Computed values

When In4Al2P3Sb3 [#156] (uniaxial strain ∥ [11-20]: -1.6%) is calculated with GGA-PBEsol, the average volume per atom is 27.9 A^3/atom. When cadmium telluride is calculated with DFT-LDA, the average volume per atom is 33.1 A^3/atom. When it is measured, the volume is 34.01 Å³/atom (diffraction). When LaLiSTe [#166] is calculated with PET-OMat-S (machine-learned potential), the average volume per atom is 27.9 A^3/atom. We ran SOGGA on CaCu4Bi2 [#166] and found that its average volume per atom is 18.8 A^3/atom.